{"formula": "PbTe", "sg": "P63/mmc", "xc": "vdW-DF3-opt2", "V/N [Å³/atom]": 34.7, "experiment": "PbTe (Fm-3m): volume 33.90 Å³/atom (diffraction)"}
{"formula": "Sc6RuP2", "sg": "P-62m", "xc": "GGA-PBEsol", "V/N [Å³/atom]": 18.6}